Calculated properties

[hybrid DFT (HSE06)] NaP3O8 (space group C2/m, #12), uniaxial [001] strain of -1%: theoretical smallest direct gap = 6.962 eV
[SCAN] RhPdNi2Ge2 (space group P4mm, #99): theoretical band gap = 0.00 eV
[DFT (r2SCAN)] ZrPtNi3Pd (space group Cm, #8), Cm atomic arrangement with 42% mixed pairs: volume = 13.6 Å³/atom
[hybrid DFT (HSE06)] RbMnBiCl6 (space group P312, #149): net moment = 0.56 μB/atom
[DFT (r2SCAN)] PdAuSb2 (space group P-3m1, #164), under 2 GPa: lattice constant a = 4.258 Å, lattice constant c = 5.550 Å, density = 10.42 g/cm³, mean distance to the nearest neighbour = 2.760 Å, shortest distance from Sb to its first shell of neighbours = 2.755 Å, longest distance from Sb to its first shell of neighbours = 2.897 Å
[PET-OMat-S (machine-learned potential)] Mn6CN2 (space group P-31m, #162): volume = 9.8 Å³/atom
[optB86b-vdW] Y3RuZn3Ge2 (space group P-62m, #189): density of states within about 0.2 eV of the Fermi level = 0.483 states/eV per atom
[LDA (VWN)] ScLaSe3 (space group P2_1/m, #11): theoretical band gap = 0.64 eV
[PET-OMat-S+D3(BJ) (machine-learned potential)] Ga2SeS (space group R3m, #160), (0001)-plane biaxial strain: -1%: lowest optical phonon at the zone centre (negative if imaginary) = 59.54 cm⁻¹
[DFT (r2SCAN)] Ga3Al2As5 (space group I-4m2, #119), uniaxial [100] strain of +3%: volume = 23.2 Å³/atom
[r²SCAN+SOC] Pt6Ag2Zn (space group Fmmm, #69): density of states within about 0.2 eV of the Fermi level = 0.778 states/eV per atom
[rSCAN] RbTlSc2Te4 (space group P-6m2, #187) (remark: doubtful: it includes the strain energy of another functional's geometry): energy of formation = -1.27 eV/atom
[OFR2] IrCo3 (space group Imm2), +1.6% biaxial strain in the (001) plane: net moment = 1.33 μB/atom
[PET-OMat-S (machine-learned potential)] Sn2BiAsSe2S3 (space group Cm, #8) (remark: without LO-TO splitting): top optical phonon = 313 cm-1
[HSE06+D3(BJ)] C6H4S4 (space group P-1, #2), under 1 GPa: theoretical smallest direct gap = 2.514 eV
[RPA@r²SCAN] TiMo5 (space group Cmmm, #65): energy of formation = -0.12 eV/atom
[revTPSS] PbCdSeTe (space group P3m1, #156): volume = 36.6 Å³/atom
[r²SCAN+SOC] ZrIr6Al (space group P4/mmm, #123), uniaxial strain ∥ [001]: +2%, transverse dimensions constant: theoretical band gap = 0.00 eV
[DFT (PBEsol)] LaRh2O6 (space group P-31m), -1.2% biaxial strain in the (10-10) plane: density of states within about 0.2 eV of the Fermi level = 0.616 states/eV per atom, spin polarisation near the Fermi level = -6.24 %, largest spin moment on one atom = 0.680 μB, energy relative to the unstrained cell = 2.147 meV/atom, mean in-plane stress, positive in tension = -1.830 GPa
[MACE-MPA-0 (machine-learned potential)] Sc2BiS (space group R-3m, #166): lowest optical phonon at the zone centre (negative if imaginary) = 112.3 cm⁻¹
[r²SCAN+rVV10] H2Ca2O3 (space group P-3m1), -1.6% uniaxial strain along [11-20] (remark: doubtful): hole mass (harmonic mean over directions) = 1.496 m_e
[DFT (PBEsol)] pyrite-type GeN2, (001)-plane biaxial strain: +1%: volume = 8.7 Å³/atom
[r²SCAN+rVV10] GeC2N2Se2 (space group P-1): theoretical smallest direct gap = 2.131 eV
[HSE06+D3] SiS2 (silicon(IV) sulfide) (space group I4/mcm, #140): theoretical smallest direct gap = 4.193 eV, hole mass (harmonic mean over directions) = 2.018 m_e
[DFT-LDA] Al2Ga2N3As (space group P3m1): density of states within about 0.2 eV of the Fermi level = 0.118 states/eV per atom
[MS-PBEl] LiS (dilithium disulfide) (space group P6_3/mmc, #194): volume = 16.8 Å³/atom
[SevenNet-l3i5+D3(BJ) (machine-learned potential)] Zn2Ga3AlO8 (space group R-3m): energy of formation = -2.05 eV/atom
[DFT (r2SCAN)] Nb2AsP (space group Cm), +3% uniaxial strain along [001], other dimensions held: density of states within about 0.4 eV of the Fermi level = 0.265 states/eV per atom, energy relative to the unstrained cell = 13.68 meV/atom, uniaxial stress, positive in tension = 8.706 GPa
[DFT (r2SCAN)] IrCu4Ag (space group P3m1), +1% uniaxial strain along [11-20]: lattice constant a = 2.647 Å, lattice constant c = 12.89 Å, density = 11.68 g/cm³, mean distance to the nearest neighbour = 2.556 Å, shortest distance from Ir to its first shell of neighbours = 2.629 Å, longest distance from Ir to its first shell of neighbours = 2.928 Å
[DFT (r2SCAN)] WTa5Ti2 (space group P-4m2): density = 13.92 g/cm³, mean distance to the nearest neighbour = 2.678 Å, lattice constant a = 5.214 Å, lattice constant c = 5.197 Å, mean distance from the Ti site to its 12 nearest neighbours = 2.912 Å
[hybrid DFT (HSE06)] Li3SbO4 (lithium orthoantimonate) (space group I4/mmm, #139): volume = 9.2 Å³/atom; vs lab value: Li3SbO4 (P2/c): volume = 9.49 Å³/atom (293 K, diffraction)
[MACE-MPA-0 (machine-learned potential)] TiCu2Al (space group Fm-3m), -1.2% biaxial strain in the (111) plane: energy relative to the unstrained cell = 4.150 meV/atom, mean in-plane stress, positive in tension = -4.115 GPa